Simulation summary

When Na2Li2MoO4 (C2/m) is calculated with PBEsol, the density of states within about 0.2 eV of the Fermi energy is 0.365 states/eV per atom, the electron spin polarization in an energy window around EF is 97.39 % and the largest atomic spin magnetic moment is 1.184 μ_B.
We ran PBEsol on YRu3AlP (P-6m2) and found that its calculated density is 7.853 g/cm3, its mean distance to the closest neighbouring atom is 2.525 Å, its lattice parameter a is 5.498 Å, its unit-cell edge length c is 3.635 Å and its average distance from the P site to its 6 nearest neighbors is 2.383 Å.
Experimentally, SrTiO3 (Pm-3m) has a density of 5.13 g/cm³ (specific gravity). When SrTiO3 (R3m) is calculated with PBEsol, the calculated density is 5.144 g/cm3, the mean distance to the closest neighbouring atom is 2.068 Å, the lattice parameter a is 5.511 Å, the unit-cell edge length c is 6.756 Å and the shortest distance between titanium and a neighbouring atom is 1.909 Å.
When Mg2TiO4 (I-42d) is calculated with r2SCAN, the calculated minimum direct band gap is 4.920 eV.
When TaNb2W5 (Amm2) is calculated with WC (remark: doubtful: it includes the strain energy of another functional's geometry), the energy relative to the I4/mmm ordering is -2.867 meV atom⁻¹.
When Hg2ZnSe2Te (I-4m2) is calculated with MS-B86bl (remark: doubtful: it includes the strain energy of another functional's geometry), the formation enthalpy is -0.30 eV atom⁻¹.
When SrY2Se4 (P2/m) is calculated with r2SCAN, the hole effective mass (harmonic mean over directions) is 0.585 m₀, the GH is 28.16 GPa, the E_VRH is 69.33 GPa, the VRH Poisson's ratio is 0.231 and the polycrystalline longitudinal sound velocity is 4.214 km/s.
When CaMn2P2 (I4/mmm) (NM calculation) is calculated with PBEsol, the lattice parameter a is 3.837 Å, the unit-cell edge length c is 9.720 Å, the calculated density is 4.918 g/cm3 and the mean distance to the closest neighbouring atom is 2.372 Å.
When BaSrHfS4 (Cmmm) (+1% biaxial strain in the (001) plane, other dimensions held) is calculated with PBEsol (remark: doubtful), the hole effective mass (harmonic mean over directions) is 0.838 m₀.
When La4Ru4AlGa (C2) ((100) plane strained biaxially by -2.4%) is calculated with r2SCAN+SOC, the density of states within about 0.2 eV of the Fermi energy is 0.522 states/eV per atom.
We ran PET-OMat-S (machine-learned potential) on AuInS2 (P42/m) and found that its lowest zone-center optical phonon frequency (negative if imaginary) is 44.55 cm⁻¹.
We ran Stillinger-Weber (force field) on Cd3Hg5Se4Te4 (R3m) and found that its lowest zone-center optical phonon frequency (negative if imaginary) is 17.11 cm⁻¹.
Experiment gives C (Fd-3m) a volume of 5.67 Å³/atom (303 K, diffraction). When cubic diamond (C) is calculated with MS2, the mean atomic volume is 5.6 Å³/atom.
We ran r2SCAN on Ta2TiSiC4 (P3m1) ((10-10) plane strained biaxially by -2%) and found that its unit-cell edge length c is 10.55 Å, its calculated density is 7.996 g/cm3, its mean distance to the closest neighbouring atom is 1.979 Å, its shortest Si–X distance (X in the first shell) is 1.878 Å, its maximum first-shell Si–neighbour separation r_max is 2.003 Å and its strain along the (10-10) plane normal is 1.969 %.
We ran mBEEF on Ca3Ga3Si2SbO14 (P321) (remark: doubtful: it includes the strain energy of another functional's geometry) and found that its formation enthalpy is -2.74 eV atom⁻¹.
When IrCo5 (P-62m) is calculated with PBEsol, the formation enthalpy is 0.01 eV atom⁻¹.
We ran DD-PBE0 on SrPdP2O6 (R3) and found that its calculated minimum direct band gap is 3.964 eV.
We ran r2SCAN on CaLaPt2Ni6B2 (P6/mmm) ((0001) plane strained biaxially by -2%) and found that its density of states within about 0.4 eV of the Fermi energy is 0.396 states/eV per atom, its energy difference ΔE with respect to the unstrained lattice is 11.26 meV atom⁻¹ and its average in-plane stress (tensile positive) is -6.880 GPa.
When Mo2V2STe7 (P3m1) (+1% uniaxial strain parallel to [0001]) is calculated with PBEsol+DMFT, the largest paramagnetic-state d-shell local moment at long times is 0.742 μ_B, the max. instantaneous d moment is 2.003 μ_B and the mass enhancement m*/m is 1.643.
When MgLa2O4 (Cmce) is calculated with LAK (remark: doubtful), the hole effective mass (harmonic mean over directions) is 1.825 m₀.
When MnOs4Co2Pd (I4/mmm) is calculated with HSEsol (remark: doubtful: it relaxed to a cell whose proportions differ from the given one's by over 8%), the density of states within about 0.2 eV of the Fermi energy is 0.549 states/eV per atom, the electron spin polarization in an energy window around EF is 17.28 % and the largest atomic spin magnetic moment is 3.744 μ_B.
When K2MnFeF7 (Imma) is calculated with PBE+U, the magnetization M is 0.00 μ_B/atom.
We ran r2SCAN+D3(BJ) on Ga2Se3S2 (Cm) and found that its hole effective mass (harmonic mean over directions) is 0.371 m₀.
We ran PET-OMat-S (machine-learned potential) on Ni2CuIn (Fm-3m) and found that its lowest zone-center optical phonon frequency (negative if imaginary) is 152.7 cm⁻¹.
When Ca2In6SiGe (Amm2) is calculated with PET-OMat-S (machine-learned potential), the formation enthalpy is -0.12 eV atom⁻¹.
We ran r2SCAN+rVV10 on Cu2MnHfS4 (I-42m) ((010) plane strained biaxially by +2%) and found that its magnetization M is 0.00 μ_B/atom.
We ran PBEsol on Hf3Nb2C4 (C2/m) and found that its mean atomic volume is 13.0 Å³/atom.
We ran HSE06 on Li2HgSiSe4 (Ama2) and found that its formation enthalpy is -0.83 eV atom⁻¹.
When NaBrF2 (R-3m) (under 5 GPa) is calculated with SCAN+rVV10, the hole effective mass (harmonic mean over directions) is 0.971 m₀.
When Pd3Pt2Ni3 (R3m) (ferromagnetically ordered) is calculated with r2SCAN, the formation enthalpy is -0.05 eV atom⁻¹.
We ran HSE06 on MgAu2SiS4 (I-42m) and found that its formation enthalpy is -0.56 eV atom⁻¹.
When Ti2TaRu (Ama2) is calculated with SevenNet-0 (machine-learned potential), the formation enthalpy is -0.40 eV atom⁻¹.